With r2SCAN meta-GGA, we obtain for CuTa2Te4 in Pm a volume of 25 Å³ per atom.

Calculations on trigonal NaHgScBr₆ in P-31c, No. 163 with r²SCAN+rVV10 yield a volume of 30 Å³ per atom.

With r²SCAN+rVV10, we obtain for Rb4CeSc3Te8 in R-3m a volume of 35 Å³ per atom.

Calculations on HfTiNb14 in Cmmm with r2SCAN meta-GGA yield a volume of 18 Å³ per atom.

Calculations on tetragonal Y₂MgIn in P4/mmm, No. 123 with r2SCAN meta-GGA yield a volume of 27 Å³ per atom.

Calculations on cubic Cs₂CrF₆ in Fm-3m, No. 225 with r²SCAN+U yield a volume of 20 Å³ per atom. Experimentally, it has a volume of 20.40 Å³/atom (diffraction).

With r²SCAN+rVV10, we obtain for monoclinic PtBi₃Te in P2₁/m, No. 11 a volume of 29 Å³ per atom.

With r2SCAN meta-GGA, we obtain for monoclinic iron platinum in Cm, No. 8 a volume of 14 Å³ per atom. In experiments on FePt (P4/mmm), the volume is 13.70 Å³/atom (diffraction).

With r²SCAN+rVV10, we obtain for (NH4)2B12H12 in Fm-3 a volume of 9 Å³ per atom. Experimentally, (NH4)2B12H12 (Fm-3) has a volume of 9.46 Å³/atom (diffraction).

Calculations on orthorhombic Au₄I₃Cl in Cmm2, No. 35 with r²SCAN+rVV10 yield a volume of 30 Å³ per atom.

With r²SCAN+rVV10, we obtain for monoclinic Ba₂AuBi₂ in C2/m, No. 12 a volume of 36 Å³ per atom.

Calculations on CaMn2O2(PO4)2 in Fddd with r²SCAN+U yield a volume of 11 Å³ per atom.